{"compound": "Mg3ZnO4", "space_group": "P4/mmm", "method": "DFT-r2SCAN", "computed minimum direct band gap [eV]": 4.399}
{"compound": "ordered Hf₀.₇₅Zr₀.₂₅O₂", "space_group": "Amm2", "system": "uniaxially strained by +2% along [001], zero transverse strain", "method": "HSE06@PBE", "computed minimum direct band gap [eV]": 6.532}
{"compound": "Na2Cu4S3", "space_group": "C2/m", "method": "DFT-HSE06", "computed minimum direct band gap [eV]": 0.809}
{"compound": "Lu1 O7 Si2 Y1", "space_group": "C2", "method": "DFT-PBE", "computed minimum direct band gap [eV]": 4.859}
{"compound": "CdV2O6", "space_group": "C2/m", "method": "PBE0", "computed minimum direct band gap [eV]": 4.835}
{"compound": "Ge2SeTe", "system": "sheet, +2% uniaxial strain in its plane, at right angles to a shortest lattice vector", "method": "PBE0@PBE", "computed minimum direct band gap [eV]": 1.785}
{"compound": "Ca1 Hf2 O6 Pb1", "space_group": "Amm2", "method": "PBE0@PBE", "computed minimum direct band gap [eV]": 5.183}
{"compound": "ordered In₀.₅Al₀.₅S₀.₇₅Se₀.₂₅", "space_group": "Pm", "system": "+1.5% (010) biaxial strain", "method": "GW (G₀W₀@PBE)", "computed minimum direct band gap [eV]": 2.717}
{"compound": "HfWO5", "space_group": "I4mm", "system": "at 9 GPa", "method": "DFT-PBEsol", "computed minimum direct band gap [eV]": 1.704}
{"compound": "α-quartz SiO₂", "space_group": "P3₂21", "system": "at a pressure of 3 GPa", "method": "GW (G₀W₀@PBE)", "computed minimum direct band gap [eV]": 9.322, "measured": "SiO2 (P42/mnm) at ambient pressure: optical gap = 8.75 eV (single crystal, 290 K, optical absorption threshold)"}
{"compound": "ordered W₀.₅Mo₀.₅Se₂", "space_group": "Pmmn", "system": "uniaxial [010] strain of +1%", "method": "HSE06+D3(BJ)-ATM", "computed minimum direct band gap [eV]": 1.612, "measured": "unstrained W0.5Mo0.5Se2 (alloy, P63/mmc): smallest direct gap = 1.56 eV (optical absorption at room temperature)"}
{"compound": "Al7P3As2Sb2", "space_group": "R3m", "system": "-3% biaxial strain in the (0001) plane", "method": "B3LYP", "computed minimum direct band gap [eV]": 1.935}
{"compound": "Se2 Te1 Y2", "system": "two-dimensional structure", "method": "DFT (LDA)", "computed minimum direct band gap [eV]": 1.456}
{"compound": "BaHgO2", "space_group": "R-3m", "system": "+2.4% uniaxial strain along [1-100]", "method": "HSE06@PBE", "computed minimum direct band gap [eV]": 4.155}
{"compound": "Ga1 N3 Y2", "space_group": "P3m1", "method": "DFT-HSE06", "computed minimum direct band gap [eV]": 2.356}
{"compound": "Cs2RbBiF6", "space_group": "Fm-3m", "system": "on the lattice of Cs2RbYF6", "method": "HSE06@PBE", "computed minimum direct band gap [eV]": 6.305}
{"compound": "Ag1 Li1 Nb1 O6 Ta1", "space_group": "R3", "method": "PBE0@PBE", "computed minimum direct band gap [eV]": 5.034}
{"compound": "O6 Sn1 Sr2 Zr1", "space_group": "I4/m", "system": "+1.5% equibiaxial strain in (001), other strain components zero", "method": "HSE06@PBE", "computed minimum direct band gap [eV]": 5.774}
{"compound": "Mg4S3Te", "space_group": "Pm", "system": "+2.25% uniaxial strain along [010], other dimensions held", "method": "DFT-r2SCAN", "computed minimum direct band gap [eV]": 2.793}
{"compound": "ordered Cd₀.₅Hg₀.₅S", "space_group": "P3m1", "method": "DFT (LDA)", "computed minimum direct band gap [eV]": 0.336}
{"compound": "ordered Ba₀.₅Sr₀.₅Hf₀.₅Ti₀.₅O₃", "space_group": "F4̄3m", "method": "DFT-PBEsol", "computed minimum direct band gap [eV]": 2.511}
{"compound": "ordered Ba₀.₅Sr₀.₅TiO₃", "space_group": "Pm", "method": "PBE0+D3(BJ)-ATM", "computed minimum direct band gap [eV]": 4.684, "measured": "Ba0.5Sr0.5TiO3 (alloy, Pm-3m): smallest direct gap = 3.96 eV (film, optical transmittance)"}
{"compound": "ordered Ge₀.₅Si₀.₅O₂", "space_group": "P321", "method": "HSE03", "computed minimum direct band gap [eV]": 5.304}
{"compound": "Ga2SeS", "system": "sheet", "method": "HSE06@PBE", "computed minimum direct band gap [eV]": 3.540}
{"compound": "cubic BaTiO₃", "system": "+5.4% shear, axes [001] and [110]", "method": "DFT-HSE06", "computed minimum direct band gap [eV]": 2.983, "measured": "unstrained BaTiO3 (Pm-3m): band gap = 3.41 eV (thermal gap from high-temperature equilibrium conductivity (above 600 C), conductivity minimum vs PO2)"}
{"compound": "GeSn2S3Se3", "space_group": "Cm", "system": "on the lattice of ZrSn2S3Se3", "method": "r²SCAN+rVV10", "computed minimum direct band gap [eV]": 0.958}
{"compound": "Bi2O2Te", "space_group": "R3m", "system": "at 4 GPa", "method": "DFT (LDA)", "computed minimum direct band gap [eV]": 0.439}
{"compound": "ordered In₀.₅Ga₀.₅Se₀.₇₅Te₀.₂₅", "space_group": "P3m1", "method": "PBE+D3", "computed minimum direct band gap [eV]": 0.179}
{"compound": "fluorite-type SnO₂", "space_group": "Fm3̄m", "method": "DFT (LDA)", "remark": "doubtful: the gap is so narrow that the bands may be crossed or inverted", "computed minimum direct band gap [eV]": 1.427, "measured": "SnO2 (rutile, P42/mnm): band gap = 3.8 eV (powder, UV-vis-NIR diffuse reflectance)"}
{"compound": "ordered CsPbCl₁.₅Br₁.₅", "space_group": "Pmmm", "system": "uniaxial [010] strain of +1.6%", "method": "DFT-PBEsol", "computed minimum direct band gap [eV]": 1.399, "measured": "unstrained CsPbCl1.5Br1.5 (alloy, Pnma): band gap = 2.72 eV"}
{"compound": "Li4Cd2SnGeS8", "space_group": "Pm", "method": "PBE0@PBE", "computed minimum direct band gap [eV]": 3.887}
{"compound": "BiVO4", "space_group": "P4/nbm", "system": "+0.8% uniaxial strain along [100]", "method": "B3LYP", "computed minimum direct band gap [eV]": 2.636}